Calculated properties

We ran DFT-HSE06 on AgF6Rb (R-3m, no. 166) (remark: doubtful: two programs disagree under PBEsol) and found that its theoretical band gap is 3.7 eV.

When GeSe3Ti (R-3, no. 148) is calculated with sX-LDA (remark: doubtful: a missing or small moment may come from starting with too little spin, or none), the theoretical band gap is 0.0 eV.

We ran rev-vdW-DF2 on Hf2Se4Te2V (P3m1, no. 156) (lattice fixed to that of Mo2VSe4Te2) and found that its avg. NN distance rNN is 2.641 angstrom and its mean distance between the hafnium site and the 6 closest atoms is 2.626 angstrom.

When RbCdCO3H (P-6m2, no. 187) is calculated with DFT-r2SCAN, the theoretical density is 4.265 g/cm^3, the avg. NN distance rNN is 1.701 angstrom, the lattice parameter a is 5.368 angstrom, the c is 4.038 angstrom and the mean distance between the rubidium site and the 6 closest atoms is 2.712 angstrom.

When Al5NAs2Sb2 (R3m) is calculated with rVV10, the cell volume per atom is 24 Å^3/atom.

We ran AM05 on B4CrV (Pmma, no. 51) and found that its density of states within about 0.4 eV of the Fermi energy is 0.556 states/eV per atom, its degree of spin polarisation around EF is 27.02 % and its maximum local spin moment is 1.201 Bohr magnetons.

When FeMnSe3 (P2_1/m, no. 11) is calculated with PET-OMat-S (machine-learned potential), the E_form is -0.3 eV/atom.

When CuMoNb2 (P4/mmm, no. 123) is calculated with DFT (LDA), the cell volume per atom is 15 Å^3/atom.

We ran LAK on orthorhombic perovskite GeMgO3 and found that its theoretical direct band gap is 4.198 eV. In experiments on GeMgO3 (Pbca), the optical gap is 5.68 eV (polycrystal, 295 K, diffuse reflectance).

When AlW7 (P4/mmm, no. 123) is calculated with GFN1-xTB (tight binding), the bulk elastic modulus is 255 GPa.

We ran rMS-RPBEl on PbPu3 (P4mm, no. 99) and found that its net magnetization is 0.0 μB per atom.

We ran DFT-r2SCAN on Ti2Pt3 (Cmcm) (+0.8% uniaxial strain along [001]) and found that its lattice parameter a is 14.17 angstrom, its unit-cell edge length b is 4.738 angstrom, its c is 4.671 angstrom, its theoretical density is 14.42 g/cm^3, its avg. NN distance rNN is 2.637 angstrom and its distance from platinum to the closest atom in its first coordination shell is 2.614 angstrom.